| Formula | Space group | System | Theory | Remark | Result | measured |
|---|---|---|---|---|---|---|
| Ag2CuIn | P3m1, No. 156 | P = 4 GPa | PBE | - | calculated energy gap 0.00 eV | - |
| BiCl3 | - | sheet | WC | - | valence band maximum below the vacuum level 7.69 eV | - |
| Ni11Zn2O13 | Immm | - | PBE+U | - | max. atomic spin moment ms 1.770 μB | - |
| IGZO | R3m, No. 160 | - | HSE06 | - | calculated energy gap 2.97 eV | InGaZnO4 (R-3m): band gap = 3.27 eV (powder, optical gap) |
| K2PtC2 | P-3m1 | -2% biaxial strain in the (0001) plane | PET-OMat-S+D3(BJ) (machine-learned potential) | - | E(ε) − E(0) 3.964 meV/atom; half-trace of the in-plane stress tensor (compression negative) -1.412 GPa | - |
| CuZn5O6 | Cm | - | r²SCAN | - | net magnetic moment μ 0.08 Bohr magnetons per atom | - |
| InAl6P2Sb5 | R3m, No. 160 | - | MACE-MPA-0 (machine-learned potential) | - | incompressibility 58 GPa | - |
| TaSbO5 | Cmmm, No. 65 | - | HSE06@PBE | - | calculated minimum direct energy gap 1.896 eV | - |
| HfTeS2 | - | sheet | PBE | - | calculated energy gap 0.00 eV | - |
| InGaAl2O6 | Cm, No. 8 | +4.5% biaxial strain in (100), no Poisson relaxation | PBE+D3(BJ) | doubtful | mh* (harmonic average over directions) 3.329 m_e | - |
| K2AgSbBr6 | Fm-3m, No. 225 | P = 1 GPa | LDA | - | cell volume per atom 31.4 A^3/atom | - |
| TiSnS4 | Pc, No. 7 | +2.4% biaxial strain in (001), no Poisson relaxation | PBEsol | doubtful: the gap is so narrow that the bands may be crossed or inverted | calculated minimum direct energy gap 0.446 eV | - |
| TaPt2Se4Te2 | C2/m, No. 12 | - | PBEsol | - | D_calc 9.020 g/cm^3; mean distance to the closest neighbouring atom 2.582 Å; cell parameter a 6.585 Å; b-axis length 11.07 Å; angle between the a and c axes of the conventional cell 95.77 degrees; average Ta-site bond length (6 nearest neighbors) 2.645 Å | - |
| ordered Sn0.1Ge0.9 | Imm2, No. 44 | - | SevenNet-l3i5 (machine-learned potential) | - | cell volume per atom 24.8 A^3/atom | - |
| gallium(II) sulfide | - | 2D sheet, ε_biax = +3.6% in plane | PET-OMat-S (machine-learned potential) | - | lowest ω_opt(Γ) (< 0 if imaginary) 71.50 cm-1 | - |
| ordered Ge0.875Si0.125 | C2/m, No. 12 | - | PBEsol | - | minimum distance from Ge to its nearest neighbors 2.410 Å; maximum first-shell bond length around germanium 2.466 Å | - |